Computed values

With r2SCAN+rVV10, we obtain for a S_F center in SrMnF6 (#166) (site fraction 1/24) (remark: doubtful: the run may have ended in a false, metastable or unconverged electronic or spin state) a substitution energy of 5.4 eV.

With DFT-r2SCAN, we obtain for the In2BSb3(1 0 0) surface (#119) (thickness t = 8.5 Å) an electronic density of states near the Fermi level (within about 0.2 eV) of 0.148 states/eV per atom.

With DFT (LDA), we obtain for a N_O center (site 1 of 9) in titanium monoxide (#6) (site fraction 1/18) (remark: doubtful: it includes the strain energy of another functional's geometry) a substitution energy of 1.6 eV.

With DFT-HSE06, we obtain for the (100) surface of LaRuAsO (P4/nmm) (6.1 Å film) a vacuum work function of 3.6 eV.

Calculations on the Ga4P3Sb(1 0 0) surface (#121) (thickness t = 8.4 Å) with DFT-HSE06 (remark: doubtful: the cells may differ in a second way, such as a distortion that only some of them made, so their differences needn't come from the stated change) yield a computed lowest direct bandgap of 0.618 eV.

Calculations on a neutral Zr interstitial in Zr (Fm-3m) (27-atom cell, from the pure elements) with DFT-r2SCAN yield a defect formation energy of 3.9 eV.

With DFT-PBEsol, we obtain for V3Mo (#63) a volume per atom of 13 A^3/atom.

Calculations on TaNbRu2 (#123) with MS2 (remark: doubtful: it includes the strain energy of another functional's geometry) yield an excess enthalpy over a mechanical mixture of P4/mmm TaRu and P4/mmm NbRu of 0.460 meV/atom.

With DFT-r2SCAN, we obtain for a neutral Si vacancy (site 1 of 2) in SnSi3C2Ge2 (Fmm2) (32-atom cell, from the pure elements) (remark: doubtful: the cells may differ in a second way, such as a distortion that only some of them made, so their differences needn't come from the stated change) a defect formation energy of -0.1 eV.

Calculations on the Zr6GaBi2(10-10) surface (#189) (thickness t = 6.6 Å) with DFT-HSE06 yield an electronic density of states near the Fermi level (within about 0.2 eV) of 0.729 states/eV per atom.

With MACE-MPA-0 (machine-learned potential), we obtain for a Si_C center in TiCrC2 (#194) (site fraction 1/16) (remark: doubtful: it relaxed to a cell whose proportions differ from the given one's by over 8%) a substitution energy of 1.4 eV.

Calculations on the (10-10) surface of Y6Ga2Al (P-62m) (20.2 Å film) with DFT-HSE06 yield a computed band gap Eg of 0.0 eV.

Calculations on AuAsO4 (#82) with DFT (LDA) yield an effective mass of electrons of 2.22 m_0.

With DFT-r2SCAN, we obtain for Ag4CuAuV2Te8 (#119) a median energy of optical transitions of 2.987 eV and an excess enthalpy over a mechanical mixture of P-42m Ag2CuVTe4 and P-42m Ag2AuVTe4 of 1.325 meV/atom.

Calculations on a two-dimensional (2D) nanosheet of β-technetium trichloride (1L) with TASK yield a vacuum work function of 5.5 eV.

With DFT-r2SCAN, we obtain for the Co4AgSe8(0 0 1) surface (#216) (thickness t = 14.9 Å) a surface formation energy of 0.4 J/m^2.

Calculations on the Y5RuAg4(1 1 0) surface (#123) (thickness t = 9.9 Å) with DFT-r2SCAN yield a vacuum work function of 3.4 eV.

With DFT-r2SCAN, we obtain for V3Si4Ge2 (#5) a density ρ of 5.768 g/cm^3, a mean nearest-neighbour (NN) spacing of 2.493 angstrom, a cell length a of 4.613 angstrom, a lattice parameter b of 7.999 angstrom, a lattice parameter c of 6.405 angstrom and a β (conventional cell) of 90.03 degrees.

With HISS, we obtain for a V_O× center (next to 1 Ge and 2 Pd) in a sheet of Pd2GeO6 (supercell of 27 atoms) a computed max. energy gap near EF of 1.893 eV and a computed occupied-unoccupied gap of 1.893 eV.

Calculations on Te substituting for Se (site 3 of 3) in Ge2SSe3 (Cm) (5.56% Te) with rVV10 yield a computed max. energy gap near EF of 0.526 eV and a computed occupied-unoccupied gap of 0.526 eV.

With DFT-PBEsol, we obtain for Na substituting for Ba (site 2 of 2) in BaTiO3 (C2221) (1 in 6) a substitution energy of 4.8 eV.

Calculations on V substituting for Ga in β-GaSe (P63/mmc) (1 in 16) with DD-PBE0 yield a computed max. energy gap near EF of 1.426 eV, a computed occupied-unoccupied gap of 1.426 eV, a total magnetic moment per cell of 2 Bohr magnetons and a highest spin moment of any atom of 1.972 Bohr magnetons. In the lab, undoped GaSe (hexagonal, P63/mmc) shows a band gap of 2.09 eV.

Calculations on Rh5Co7 (P3m1) with HISS (remark: doubtful: the run may have ended in a false, metastable or unconverged electronic or spin state) yield an electronic density of states near the Fermi level (within about 0.4 eV) of 0.429 states/eV per atom and a spin polarization near the Fermi level of -30.07 %.

With mBEEF, we obtain for the MnFe3Co(1 1 0) surface (#44) (thickness t = 7.9 Å) a magnetization M of 2.5 μB per atom.

With DFT-HSE06, we obtain for the (10-10) surface of La3RhNi2Sn3 (P-62m) (12.8 Å film) a computed band gap Eg of 0.0 eV.

With r2SCAN+rVV10, we obtain for BaCu3InS4 (#40) a computed max. energy gap near EF of 1.161 eV and a computed occupied-unoccupied gap of 1.161 eV. As measured, it has a band gap of 2.02 eV (UV-vis diffuse reflectance).

Calculations on Rb3RhClF5 (#8) with DFT-HSE06 yield a volume per atom of 25 A^3/atom.

With DFT-r2SCAN, we obtain for the (11-20) surface of PtAu3 (P-6m2) (7.0 Å film) a computed band gap Eg of 0.0 eV.

Calculations on a Ge_In center (site 6 of 7) in Ti5In11 (#99) (site fraction 1/22) with DFT-PBEsol yield a substitution energy of -0.1 eV.

With WC, we obtain for the rutile-type palladium(II) fluoride(0 0 1) surface (thickness t = 3.5 Å) (remark: doubtful) a vacuum work function of 5.6 eV.

Calculations on a Zr_Ti center (site 6 of 6) in Ti5O9 (#2) (site fraction 1/10) with DFT-HSE06 yield an electronic density of states near the Fermi level (within about 0.4 eV) of 0.008 states/eV per atom, a total magnetic moment per cell of 4 Bohr magnetons and a highest spin moment of any atom of 0.700 Bohr magnetons.

Calculations on lead diselenide (#140) with r2SCAN+rVV10 yield a volume per atom of 27 A^3/atom.